stibivanite (Sb<sub>2</sub>VO<sub>5</sub>) (C2/c), ferromagnetic
functional: r²SCAN
volume: 14.9 Å³/atom
experimental value: Sb2VO5 (C2/c): volume = 14.76 Å³/atom (diffraction)

MgPdGa (P2<sub>1</sub>/c)
functional: r²SCAN
density: 6.446 g/cm³
mean distance to the nearest neighbour: 2.558 Å
lattice constant a: 5.570 Å
lattice constant b: 5.433 Å
lattice constant c: 7.422 Å
β of the conventional cell: 113.1 °

Rb<sub>2</sub>CoF<sub>6</sub> (Fm-3m), ε_[001] = -3.6%, uniaxial
functional: GGA-PBEsol
density of states within about 0.2 eV of the Fermi level: 0.891 states/eV per atom
spin polarisation near the Fermi level: -100 %
largest spin moment on one atom: 0.776 μB

Hg<sub>2</sub>Mg<sub>3</sub>Se<sub>4</sub>Te (Imm2)
functional: GGA-PBEsol
volume: 28.5 Å³/atom

vanadium tetraphosphide (C2/c), (100) plane strained biaxially by +0.5%
functional: r²SCAN
longest distance from V to its first shell of neighbours: 2.429 Å
strain normal to the (100) plane: -0.233 %

FeCoPt (P6<sub>3</sub>/mmc), at 4.5 GPa
functional: PBEsol+SOC
density of states within about 0.2 eV of the Fermi level: 0.550 states/eV per atom
largest spin moment on one atom: 2.739 μB
largest orbital moment on one atom, in size: 0.093 μB

MoSi2-type Ti<sub>2</sub>Pd, applied [100]–[001] shear of +0.75%
functional: LDA (VWN)
density of states within about 0.2 eV of the Fermi level: 0.658 states/eV per atom
mean Fermi velocity: 4.047 10⁵ m/s

monoclinic YMn₃In₉ (C2/m)
functional: GGA-PBEsol
density: 7.931 g/cm³
mean distance to the nearest neighbour: 2.833 Å
lattice constant a: 5.629 Å
lattice constant b: 14.04 Å
lattice constant c: 7.256 Å
β of the conventional cell: 110.0 °

In2Sb2S3Te3 (P2/m), +3.6% shear strain between [100] and [010]
functional: r²SCAN+D4
density of states within about 0.2 eV of the Fermi level: 0.218 states/eV per atom

Ir<sub>5</sub>Cu<sub>2</sub>Ni (R-3m)
functional: MACE-MPA-0 (machine-learned potential)
elastic constant C11: 343.6 GPa
elastic constant C12: 244.6 GPa
elastic constant C13: 168.3 GPa
elastic constant C33: 424.8 GPa
elastic constant C44: 14.52 GPa

Co7Pd2 (P-62m)
functional: MGGAC
magnetic moment: 1.53 μB/atom

Hf<sub>4</sub>ZrN<sub>4</sub> (I4/m), (001) plane strained biaxially by -1%
functional: GGA-PBEsol
remark: doubtful: the average over energy may be far from the value at the Fermi level itself, and can even change the other way
density of states within about 0.2 eV of the Fermi level: 0.431 states/eV per atom

Co<sub>3</sub>AsO<sub>8</sub> (R-3m)
functional: r²SCAN
magnetic moment: 0.17 μB/atom

Ag<sub>5</sub>Au<sub>3</sub> (P2/m)
functional: HSE06
lowest optical phonon at the zone centre (negative if imaginary): 55.88 cm⁻¹

Rb2FeSe2 (Ibam)
functional: HSE06
volume: 32.5 Å³/atom

Ti<sub>7</sub>Pb (I4/mmm)
functional: GGA-PBEsol
density of states within about 0.2 eV of the Fermi level: 1.360 states/eV per atom